Simulation summary

Within PET-OMAD-S (machine-learned potential), InAl2P2N (P3m1) is found to have a shear modulus (VRH average) of 42.06 GPa, a Hill-averaged Young's modulus of 109.7 GPa, an elastic tensor component C11 of 159.6 GPa, an elastic tensor component C12 of 61.43 GPa, an elastic tensor component C13 of 54.25 GPa and an elastic tensor component C33 of 179.8 GPa.
Within DFT (PBEsol), rock salt calcium telluride is found to have a shear modulus (VRH average) of 25.34 GPa, a Hill-averaged Young's modulus of 62.91 GPa, an elastic tensor component C11 of 93.98 GPa, an elastic tensor component C12 of 13.82 GPa and an elastic tensor component C44 of 18.48 GPa.
Sr2CaNBi (P4/mmm, tetragonal) was studied in DFT (PBEsol), where its shear modulus (VRH average) equals 42.19 GPa, its Hill-averaged Young's modulus equals 99.14 GPa, its maximum phonon frequency at Γ (simulation cell) equals 386.5 cm⁻¹, its Poisson's ratio νH in the Hill approximation equals 0.175, its aggregate compressional wave velocity VP equals 4.387 km/s and its polycrystalline shear wave velocity equals 2.754 km/s.
ε-iron monosilicide (at 4 GPa) was studied in DFT (PBEsol), where its shear modulus (VRH average) equals 160.5 GPa, its Hill-averaged Young's modulus equals 399.1 GPa, its elastic tensor component C11 equals 453.9 GPa, its elastic tensor component C12 equals 161.7 GPa, its elastic tensor component C44 equals 170.9 GPa and its Poisson's ratio νH in the Hill approximation equals 0.243. Measurements on FeSi (P213) at ambient pressure find a shear modulus of 116.5 GPa (ultrasonic interferometry with synchrotron X-rays), a Young's modulus of 310 GPa, a C11 of 316.7 GPa (single crystal, 300 K), a C12 of 105.8 GPa (single crystal, 6.5 K, ultrasonic pulse-echo) and a C44 of 125.2 GPa (single crystal, 300 K).
LiBGeS4 (I-4, tetragonal) was studied in PET-OMat-S+D3(BJ) (machine-learned potential), where its shear modulus (VRH average) equals 23.07 GPa, its Hill-averaged Young's modulus equals 59.31 GPa, its elastic tensor component C11 equals 77.59 GPa, its elastic tensor component C12 equals 17.56 GPa, its elastic tensor component C13 equals 40.50 GPa and its elastic tensor component C33 equals 64.03 GPa.
La3ScP4 (Pm-3m) was studied in PET-OMAD-S (machine-learned potential), where its shear modulus (VRH average) equals 24.46 GPa, its Hill-averaged Young's modulus equals 65.00 GPa, its maximum phonon frequency at Γ (simulation cell) equals 219.9 cm⁻¹, its Poisson's ratio νH in the Hill approximation equals 0.329, its aggregate compressional wave velocity VP equals 4.454 km/s and its polycrystalline shear wave velocity equals 2.249 km/s.
Within DFT (PBEsol), rock salt zinc(II) oxide is found to have a shear modulus (VRH average) of 69.46 GPa, a Hill-averaged Young's modulus of 185.5 GPa, an elastic tensor component C12 of 153.1 GPa, an elastic tensor component C44 of 84.19 GPa, a maximum phonon frequency at Γ (simulation cell) of 454.6 cm⁻¹ and a Poisson's ratio νH in the Hill approximation of 0.335. Measurements on ZnO (P63mc) find a Poisson's ratio of 0.358 (single crystal). Measurements on ZnO (hexagonal, P63mc) find a shear modulus of 45 GPa (polycrystal, 293 K). Measurements on ZnO (wurtzite, P63mc) find a Young's modulus of 124 GPa (Voigt average from measured single-crystal stiffnesses).
SiSn (P3m1) was studied in PET-OMAD-S (machine-learned potential), where its shear modulus (VRH average) equals 27.69 GPa, its Hill-averaged Young's modulus equals 71.54 GPa, its elastic tensor component C11 equals 99.75 GPa, its elastic tensor component C12 equals 39.75 GPa, its elastic tensor component C13 equals 32.52 GPa and its elastic tensor component C33 equals 106.5 GPa.
magnesium germanium nitride (MgGeN2) (P3m1, trigonal) (-1.5% biaxial strain in the (0001) plane) was studied in DFT (PBEsol), where its shear modulus (VRH average) equals 72.73 GPa, its Hill-averaged Young's modulus equals 188.2 GPa, its elastic tensor component C11 equals 277.0 GPa, its elastic tensor component C12 equals 112.0 GPa and its elastic tensor component C13 equals 72.11 GPa.
Within AM05, zinc blende cadmium sulphide (F-43m, cubic) is found to have a shear modulus (VRH average) of 18.79 GPa, a Hill-averaged Young's modulus of 50.93 GPa, an elastic tensor component C11 of 72.52 GPa, an elastic tensor component C12 of 51.46 GPa and an elastic tensor component C44 of 27.69 GPa. Experiment gives CdS (P63mc) a Young's modulus of 45 GPa. Experiment gives CdS (hexagonal, P63mc) a shear modulus of 15 GPa (293 K, polycrystal average from single-crystal data).
Within DFT (PBEsol), wurtzite BP (P63mc) (at 16 GPa) is found to have a shear modulus (VRH average) of 180.1 GPa, a Hill-averaged Young's modulus of 427.6 GPa, an elastic tensor component C11 of 499.9 GPa, an elastic tensor component C12 of 109.6 GPa and an elastic tensor component C13 of 65.26 GPa. Experiment gives BP (F-43m) at ambient pressure a shear modulus of 136 GPa and a Young's modulus of 362 GPa (polycrystal, nanoindentation).
wurtzite CdTe (P63mc) was studied in DFT (PBEsol), where its shear modulus (VRH average) equals 13.81 GPa, its Hill-averaged Young's modulus equals 37.32 GPa, its elastic tensor component C11 equals 61.11 GPa, its elastic tensor component C12 equals 35.06 GPa and its elastic tensor component C13 equals 28.35 GPa. In the lab, CdTe (F-43m) shows a shear modulus of 13.9 GPa (polycrystal). In the lab, CdTe (zincblende, F-43m) shows a Young's modulus of 37 GPa.
Within PET-OMAD-S (machine-learned potential), MgGeP2 (I-42d) is found to have a shear modulus (VRH average) of 29.96 GPa, a Hill-averaged Young's modulus of 78.26 GPa, an elastic tensor component C11 of 101.4 GPa, an elastic tensor component C12 of 53.02 GPa, an elastic tensor component C13 of 54.43 GPa and an elastic tensor component C33 of 81.60 GPa.
Within DFT (PBEsol), ordered KMgSb0.5P0.5 (Imma, orthorhombic) is found to have a shear modulus (VRH average) of 16.32 GPa, a Hill-averaged Young's modulus of 40.23 GPa, a maximum phonon frequency at Γ (simulation cell) of 316.8 cm⁻¹, an energy relative to the composition-weighted average of KMgSb and KMgP in their P4/nmm forms of 18.11 meV/atom, a Poisson's ratio νH in the Hill approximation of 0.233 and an aggregate compressional wave velocity VP of 4.135 km/s.
Within DFT (PBEsol), NaBiS2 (R-3m) is found to have a shear modulus (VRH average) of 26.44 GPa, a Hill-averaged Young's modulus of 66.12 GPa, an elastic tensor component C11 of 92.38 GPa, an elastic tensor component C12 of 27.63 GPa and an elastic tensor component C13 of 26.43 GPa.
Within PET-MAD-S 1.6 (machine-learned potential), MoTaC2 (R3m, rhombohedral) is found to have a shear modulus (VRH average) of 39.98 GPa, a Hill-averaged Young's modulus of 113.2 GPa, an elastic tensor component C11 of 295.4 GPa, an elastic tensor component C12 of 237.6 GPa, an elastic tensor component C13 of 183.3 GPa and an elastic tensor component C33 of 257.6 GPa.